DFT results

compound & space group & case & method & remark & result & observed \\
\hline
AgNO2 & Imm2 & - & PET-MAD-S 1.6+D3(BJ) (machine-learned potential) & - & V/N 13 Å³/atom & volume 14.10 Å³/atom (diffraction) \\
Sn3Ge2 & P4/mbm & - & SevenNet-l3i5 (machine-learned potential) & - & V/N 25 Å³/atom & - \\
In$_{2}$GaS$_{3}$ & No. 71 & biaxial ε$_{∥}$ = +1.5%, (001) plane & PET-OMat-S (machine-learned potential) & - & V/N 22 Å³/atom & - \\
YScSi & I4/mmm & - & r2SCAN & - & enthalpy of formation -0.7 eV atom⁻¹ & - \\
Cd$_{5}$ZnS$_{5}$Se & No. 156 & P = 1.5 GPa & PBE & - & V/N 25 Å³/atom & - \\
NiFe & No. 221 & - & PBEsol & without LO-TO splitting & highest-frequency Γ mode without LO–TO splitting 214 cm⁻¹ & - \\
Ti$_{4}$IrNi$_{3}$ & No. 123 & - & PBE & doubtful: it includes the strain energy of another functional's geometry & enthalpy of formation -0.5 eV atom⁻¹ & - \\
FePdNi2 & P4/mmm & - & PET-OMat-S (machine-learned potential) & - & bulk modulus B$_{0}$ 168 GPa & - \\
NbCo$_{2}$ & No. 227 & +1% biaxial strain parallel to (111), zero out-of-plane strain & PBEsol & - & computed band-gap energy 0.0 eV & unstrained NbCo2 (MgCu2 type, Fd-3m): band gap 0 eV (a metal, no gap) \\
MoPt2 & Immm & +1.5% shear strain between [001] and [010] & CHGNet 0.3.0 (machine-learned potential) & - & E$_{strained}$ − E$_{unstrained}$ 0.195 meV atom⁻¹; σ$_{shear}$ 0.361 GPa & - \\
VSnS$_{4}$ & - & sheet, +1.5% in-plane biaxial strain & HSE06 & - & largest on-site spin moment 1.219 μ_B & - \\
Ag$_{2}$NiSn & No. 59 & - & SevenNet-0 (machine-learned potential) & - & enthalpy of formation 0.0 eV atom⁻¹ & - \\
YSc2Al2N5 & R-3m & - & MACE-MPA-0 (machine-learned potential) & - & Hill-averaged shear modulus G$_{H}$ 123.1 GPa; VRH Young's modulus 307.4 GPa; stiffness matrix element C11 380.7 GPa; stiffness matrix element C12 133.6 GPa; stiffness matrix element C13 88.95 GPa; stiffness matrix element C33 446.4 GPa & - \\
TaMoO4 & - & sheet, -1.5% biaxial strain in its plane & r2SCAN & - & computed band-gap energy 0.0 eV & - \\
MgSiAs$_{2}$ & No. 33 & - & PET-OMat-S (machine-learned potential) & without LO-TO splitting & highest-frequency Γ mode without LO–TO splitting 391 cm⁻¹ & - \\
In3GaAs2Bi2 & R3m & - & PET-OMAD-S (machine-learned potential) & - & V/N 31 Å³/atom & - \\
AgCrS2 & P-3m1 & - & PBEsol & - & Hill-averaged shear modulus G$_{H}$ 16.63 GPa; VRH Young's modulus 47.24 GPa; stiffness matrix element C11 145.7 GPa; stiffness matrix element C12 71.04 GPa; stiffness matrix element C13 79.58 GPa; stiffness matrix element C33 137.0 GPa & - \\
LuFeCrO4 & R3m & - & PBE & - & lattice parameter along the a axis 3.439 Å; cell parameter along the c axis 25.17 Å; density 6.700 g/cc; mean nearest-neighbor separation 2.016 Å & - \\
hcp Tl & - & +1% biaxial strain parallel to (0001), zero out-of-plane strain & PBE & doubtful: the k-mesh, or the interpolation on it, may be too coarse & mean nearest-neighbor separation 3.489 Å; distance from thallium to the closest atom in its first coordination shell 3.489 Å & - \\
MnFePd$_{6}$ & No. 225 & - & PET-OMat-S (machine-learned potential) & - & V/N 15 Å³/atom & - \\
rock-salt SnSe & - & biaxial ε$_{∥}$ = +1.6%, (001) plane & LDA & - & V/N 26 Å³/atom & unstrained SnSe (Fm-3m): volume 27.27 Å³/atom (diffraction) \\
InSbSeTe$_{2}$ & No. 44 & biaxial ε$_{∥}$ = -1.2%, (001) plane & PBEsol & - & largest In–ligand distance in the first coordination shell 3.161 Å; lattice strain perpendicular to the (001) planes 1.117 % & - \\
TiSO5 & Pnma & +1.5% shear strain between [100] and [001] & LDA & doubtful & hole eff. mass (directional harmonic avg.) 1.533 m_e & - \\
IrMoO$_{5}$ & No. 38 & biaxial ε$_{∥}$ = -2.4%, (001) plane & r2SCAN & - & V/N 13 Å³/atom & - \\
VMoN2 & P3m1 & -1% biaxial strain in the (0001) plane & PBEsol & - & lattice strain perpendicular to the (0001) planes 0.515 % & - \\
TaNb4P5 & R-3m & - & PBE & - & enthalpy of formation -0.6 eV atom⁻¹ & - \\
MgZnIn4O8 & F-43m & - & PW91 & - & computed band-gap energy 1.4 eV & - \\
damiaoite (PtIn$_{2}$) & - & biaxial ε$_{∥}$ = +2%, (001) plane & PBE & - & V/N 23 Å³/atom & unstrained PtIn2 (Fm-3m): volume 21.48 Å³/atom (diffraction) \\
CuZnO$_{2}$ & No. 166 & P = 12 GPa & PBEsol & - & DOS near E$_{F}$ (about ±0.2 eV) 0.556 states/eV per atom; average v$_{F}$ 2.462 10⁵ m/s; spin polarization near the Fermi level -72.00 %; largest on-site spin moment 0.575 μ_B & - \\
TiNiSi & No. 216 & - & HSE06 & - & computed direct gap E$_{g}$,dir 1.801 eV & - \\
SnSi$_{5}$C$_{6}$ & No. 156 & uniaxial [0001] strain of -3% & HSEsol & - & computed band-gap energy 1.5 eV & - \\
CdZn$_{3}$Se$_{2}$Te$_{2}$ & No. 6 & - & r2SCAN+D4 & doubtful & hole eff. mass (directional harmonic avg.) 0.482 m_e & - \\